| Crystal | Symmetry | Case | measured | Method | Remark | Result |
|---|---|---|---|---|---|---|
| AgPdAl2 | Fm-3m | - | - | PET-OMAD-S (machine-learned potential) | - | min. optical phonon freq. at Γ (imag. as negative) 91.77 cm^-1 |
| hexagonal LaCl3 | P63/m | -1.6% biaxial strain in the (0001) plane | - | PBEsol | - | V/N 25.3 Å³/atom |
| AgAs2 | Pnnm | - | - | PBE | - | lattice constant a 3.849 Å; lattice parameter b 7.949 Å; lattice parameter c 4.526 Å; volumetric mass density 6.181 g/cc; mean nearest-neighbour distance 2.546 Å; shortest interatomic distance involving Ag 2.625 Å |
| NiCo<sub>2</sub>Ru<sub>2</sub>Si<sub>10</sub> | R3m | uniaxial [0001] strain of -0.75% | - | PBE | - | DOS within ~0.4 eV of E<sub>F</sub> 0.355 states/eV per atom; strain-induced change in total energy 0.598 meV/atom; uniaxial stress (tension positive) -1.759 GPa |
| Y2Se2HI | Pmm2 | +1.5% biaxial strain in the (010) plane | - | LDA | doubtful: the gap is so narrow that the bands may be crossed or inverted | calculated E<sub>gap</sub> 0.04 eV |
| Ga<sub>4</sub>CaO<sub>7</sub> | C2/c | +2% (001) biaxial strain, out-of-plane dimension fixed | - | PBE | - | mean nearest-neighbour distance 1.909 Å; shortest Ca–neighbor distance in the first coordination shell 2.371 Å; longest center-to-vertex distance in the Ca coordination polyhedron 2.450 Å |
| γ-CuBr | F-43m | - | electron mass = 0.28 m_e (from emission band temperature shift, exciton-electron collision emission) | GFN1-xTB (tight binding) | - | electron effective mass 0.32 m0 |
| SnPt<sub>2</sub>Re<sub>2</sub>Sb | R3m | in the unit cell of Mn<sub>2</sub>Pt<sub>2</sub>SnSb | - | SCAN | - | magnetization M 0.43 μB/atom |
| InSc<sub>3</sub>N<sub>4</sub> | C2/m | -1% (001) biaxial strain | - | LDA | - | calculated E<sub>gap</sub> 0.87 eV |
| NbTaSiGe | Pmm2 | at p = 1.5 GPa | - | LDA | - | DOS within ~0.2 eV of E<sub>F</sub> 0.379 states/eV per atom |
| SnP | P6<sub>3</sub>/mmc | initialized in the wurtzite phase | - | LDA | doubtful: it includes the strain energy of another functional's geometry | energy relative to the I4mm phase 90.56 meV/atom |
| MoTaSe<sub>4</sub> | P-6m2 | uniaxial [11-20] strain of +3% | - | PBE+D3(BJ) | - | lattice constant a 3.357 Å; lattice parameter c 12.62 Å; volumetric mass density 7.850 g/cc; mean nearest-neighbour distance 2.553 Å; shortest Ta–neighbor distance in the first coordination shell 2.572 Å; longest center-to-vertex distance in the Ta coordination polyhedron 2.597 Å |
| zinc-blende SiGe | - | -1.6% (001) biaxial strain | - | GFN1-xTB (tight binding) | - | V/N 22.8 Å³/atom |
| GeF<sub>2</sub> | P2<sub>1</sub>2<sub>1</sub>2<sub>1</sub> | - | - | HSE06@PBE | - | calculated E<sub>gap</sub> 5.17 eV |
| L12 Cu<sub>3</sub>Pd | Pm-3m | +2% (001) biaxial strain | unstrained Cu3Pd (Pm-3m): volume = 12.56 Å³/atom (diffraction) | PBEsol | - | V/N 12.3 Å³/atom |
| PtCoSi<sub>2</sub> | Pmn2<sub>1</sub> | - | - | PBE | - | DOS within ~0.2 eV of E<sub>F</sub> 0.216 states/eV per atom |
| rhombohedral perovskite NbKO<sub>3</sub> | - | - | - | HSE06@PBE | - | calculated E<sub>gap</sub> 4.28 eV |
| Mn<sub>3</sub>Ba<sub>2</sub>As<sub>2</sub>O<sub>2</sub> | I-4m2 | uniaxial [110] strain of -3% | - | PBEsol | - | average strain perpendicular to the loading direction 0.945 % |
| PdNiGeSi | Pmn21 | - | - | PET-OMat-S (machine-learned potential) | - | G<sub>H</sub> 49.04 GPa; VRH Young's modulus 131.3 GPa |
| Sn2SSe | R-3m | -1% biaxial strain in the (10-10) plane | - | PET-OMAD-S (machine-learned potential) | - | V/N 24.7 Å³/atom |
| VSiC<sub>2</sub> | P3m1 | - | - | PBEsol | doubtful | DOS within ~0.2 eV of E<sub>F</sub> 0.646 states/eV per atom |
| GeAs<sub>2</sub>STe<sub>3</sub> | - | sheet | - | HSE06@PBE | doubtful: the step to a band edge, which was taken from another method's bands, may not hold here | calculated E<sub>gap</sub> 0.26 eV |
| AlGa<sub>3</sub>In<sub>2</sub>N<sub>6</sub> | P3m1 | +1.6% (11-20) biaxial strain, out-of-plane dimension fixed | - | PBE | - | calculated E<sub>g</sub> (direct) 0.307 eV |
| TiSSe | - | sheet | - | HSEsol | - | calculated E<sub>g</sub> (direct) 1.640 eV |